CoPdSn6 (R-3) | DFT-PBEsol | volume: 23.2 Å³/atom
ordered Mg0.25Cd0.5Hg0.25S (I-42m) | MACE-MPA-0 (machine-learned potential) | volume: 25.6 Å³/atom
C6H16B2Cl4N2 (P-1) | r²SCAN+D3(BJ) | volume: 9.8 Å³/atom
WRh3 (Pm-3m) | DFT-r2SCAN | volume: 14.1 Å³/atom; vs experimental value: WRh3 (P63/mmc): volume 14.00 Å³/atom (diffraction)
ordered Ba0.75Ca0.25S (Pm-3m) | DFT-r2SCAN | volume: 31.0 Å³/atom
Ag2CeN2 (P-3m1) | DFT-r2SCAN | volume: 15.1 Å³/atom
alpha-B2O3 (P3121), +3% uniaxial strain along [0001] | DFT-PBEsol | volume: 9.4 Å³/atom; vs experimental value: unstrained B2O3 (P3121): volume 9.05 Å³/atom (diffraction)
In4SbSe3 (I4/mmm), (001)-plane biaxial strain: +1% | DFT-r2SCAN | volume: 26.2 Å³/atom
Ti4C2AsSe (P-6m2) | r²SCAN+rVV10 | volume: 13.2 Å³/atom
TiNb2 (Cmcm), (100)-plane biaxial strain: -2% | DFT-HSE06 | volume: 17.2 Å³/atom
Ag2CuF4 (Cmce) | SevenNet-0 (machine-learned potential) (remark: doubtful: it relaxed to a cell whose proportions differ from the given one's by over 8%) | volume: 16.3 Å³/atom
ordered Ga0.25Al0.75P (Pmm2), (100)-plane biaxial strain: -1.5% | GAM | volume: 20.1 Å³/atom
TiMoHfO9 (P4mm) | DFT-PBEsol | volume: 14.8 Å³/atom
Mn4AgC2As (P-6m2) | DFT-HSE06 (remark: doubtful) | volume: 13.4 Å³/atom
Ag2CuIn2 (C2/m), (010)-plane biaxial strain: +1.5% | DFT (LDA) | volume: 17.8 Å³/atom
Ta2MnS2Se4 (P3m1), nonmagnetic calculation | rev-vdW-DF2 | volume: 20.4 Å³/atom
Ir7Sn (Fm-3m) | DFT-HSE06 | volume: 14.6 Å³/atom
NbTa2W5 (Pm) | MACE-MPA-0 (machine-learned potential) | volume: 16.8 Å³/atom
Pb4SnS2Se3 (R-3m) | r²SCAN+rVV10 | volume: 27.4 Å³/atom
Zr2PtNi3In2 (P-4m2) | DFT-PBEsol | volume: 15.8 Å³/atom
Co2Fe5Ni5 (C2/m) | SevenNet-0 (machine-learned potential) | volume: 11.2 Å³/atom
K2Al2Se3S (Pm) | MACE-MPA-0 (machine-learned potential) | volume: 32.1 Å³/atom
FeCoNi4 (C2/m) | EAM (force field) | volume: 11.0 Å³/atom
PbZrO3 (Amm2), -0.75% [001] uniaxial strain | DFT-PBEsol | volume: 14.4 Å³/atom; vs experimental value: unstrained PbZrO3 (Amm2): volume 14.36 Å³/atom (diffraction)